- Ge5Si (Cm, #8), point defect Ga_Si, +1.5% (11-20) biaxial strain ({110} of the parent cubic lattice), 11.1% Ga-doped: DFT (PBE) lattice parameter a 7.104 Å, lattice parameter b 4.017 Å, unit cell dimension c 10.03 Å, ⟨d⟩ from the doped site to its 4 NNs 2.494 Å, atomic volume change ΔΩ/Ω0 0.003 %
- GeSb2S4 (R3m, #160), point defect Ge_Sb⁰ (site 2 of 2), 28-atom supercell: rev-vdW-DF2 average nearest-neighbor outward relaxation at the defect site -0.033 Å, maximum atomic displacement in the host lattice 0.141 Å
- D022 zirconium trialuminide (I4/mmm, #139), point defect Cd_Al (site 2 of 2), substitution level 1/27: DFT (PBE) N(E) within ~0.4 eV of EF 0.398 states/eV per atom
- Fe3Ag intermetallic (Pm-3m, #221), point defect Fe_Ag⁰, 32-atom supercell: DFT (PBEsol) average nearest-neighbor outward relaxation at the defect site -0.050 Å, maximum atomic displacement in the host lattice 0.050 Å
- Sr2HfTiO6 (I4/m), N substituting for O (6-fold site), 8.33% N: SCAN net spin magnetization integrated over the cell 1 μ_B, largest local magnetic moment (spin contribution) 0.542 μ_B
- L12-ordered Fe3Pt: WC N(E) within ~0.2 eV of EF 1.195 states/eV per atom, average Fermi velocity 3.124 10⁵ m/s, spin polarization ratio near the Fermi energy -29.42 %, largest local magnetic moment (spin contribution) 2.578 μ_B; vs lab value: ordered moment = 2.7 μB (Cu3Au type, for Fe, 4.2 K, atomically ordered)
- W2S3Se (Pmn21), neutral S-on-Se antisite, 24-atom cell: PBE+D3(BJ) average nearest-neighbor outward relaxation at the defect site -0.023 Å, maximum atomic displacement in the host lattice 0.023 Å
- copper indium aluminum oxide (Cu3In2AlO6) (C2/m, #12): DFT (LDA) average electron effective mass 0.50 m_e
- Pt4GeSi3 (Pm, #6), point defect H_i⁰, 32-atom supercell: DFT (r2SCAN) maximum atomic displacement in the host lattice 0.282 Å
- zinc-blende GaP (F-43m), (110) surface, 9.7 Å film: PBE0@PBE E_vac − E_CBM 3.78 eV; vs lab value: electron affinity = 3.74 eV ((110) face, photoemission ionisation energy less the band gap)
- η-AuSn4 (Ccce): DFT (LDA) formation energy -0.14 eV/atom; vs lab value: AuSn4 (η, Aea2): formation enthalpy = -38.7 kJ/mol (273 K)
- indium gallium arsenide (In2GaAs3) (Cm, #8): DFT (PBEsol) (remark: doubtful: it relaxed to a cell whose proportions differ from the given one's by over 8%) V/N 26.3 Å^3/atom
- RuOCl2, point defect Fe_Ru in a sheet, in-plane strain εxx = εyy = -1%, 25% Fe: RPBE (remark: doubtful) N(E) within ~0.4 eV of EF 0.354 states/eV per atom, spin polarization ratio near the Fermi energy -29.67 %
- TaNbAsP (Imm2, #44), point defect Si_As, substitution level 1/9: DFT (PBE) (remark: doubtful: it includes the strain energy of another functional's geometry) substitution energy E_sub 0.70 eV
- tin platinum selenide (SnPt2Se6) (C2/m, #12), atomically thin sheet, layer number N = 1: PET-MAD-S 1.6 (machine-learned potential) (remark: doubtful: it includes the strain energy of another functional's geometry) formation energy -0.43 eV/atom
- epsilon-indium monoselenide (P-6m2, #187), atomically thin sheet, N = 2 layers: PBE+D3(BJ) cleavage energy Ecl 0.31 J/m^2